Calculated properties

With DFT-PBEsol, we obtain for Ta₁₀AgAu (space group C2/m) (remark: without LO-TO splitting) a highest phonon wavenumber at q = 0 (without LO–TO splitting) of 184 1/cm.
Calculations on Ba4ZrSnO8 (space group Cmmm) with DFT-r2SCAN yield a formation enthalpy of -3.05 eV per atom.
Calculations on Pd₂LiCd₅ (space group Cmmm) with vdW-DF3-opt1 yield a calculated bandgap energy of 0.00 eV.
With TASK, we obtain for In5P4Sb (space group Cm) a calculated minimum direct band gap of 0.993 eV.
With DFT-PBEsol, we obtain for LaSc₂NO₂ (space group P-3m1) a mean density of states in a window of roughly ±0.2 eV centred on E_F of 0.227 states/eV per atom, a Voigt–Reuss–Hill shear modulus of 126.8 GPa, an isotropic Young's modulus in the Voigt–Reuss–Hill (VRH) scheme of 307.1 GPa, a single-crystal elastic constant C11 of 348.1 GPa, a single-crystal elastic constant C12 of 78.31 GPa and a single-crystal elastic constant C13 of 105.2 GPa.
Calculations on orthorhombic SiS₂ with rVV10 yield a calculated minimum direct band gap of 2.779 eV.
With DFT-HSE06, we obtain for Mg₂STe (space group P3m1) (under uniaxial strain of -2% in the [0001] direction) a calculated bandgap energy of 2.50 eV.
With LAK, we obtain for V₃Nb₃Pt₂ (space group R32) (at the lattice parameters of Ta₃Nb₃Pt₂) a magnetization M of 0.41 Bohr magnetons per atom.
Calculations on Ca₂SiO₄ (space group P2₁/m) with DFT (LDA) (remark: doubtful) yield a minimum optical phonon frequency ω_min at the Γ point (imaginary modes negative) of -119.9 1/cm.
With HSE12s+SOC, we obtain for Au₂ZrP₂ (space group P-3m1) a mean density of states in a window of roughly ±0.2 eV centred on E_F of 0.075 states/eV per atom.
In experiments on unstrained GaN (P63mc), the highest zone-centre phonon is 692 cm⁻¹ (300 K, inelastic x-ray scattering). Calculations on GaN (-2% (10-10) biaxial strain) with DFT-PBEsol (remark: without LO-TO splitting) yield a highest phonon wavenumber at q = 0 (without LO–TO splitting) of 708 1/cm.
With DFT-r2SCAN, we obtain for CaPt₃P (space group P4mm) an electron-phonon resistivity at 300 K of 26.7 μΩ cm.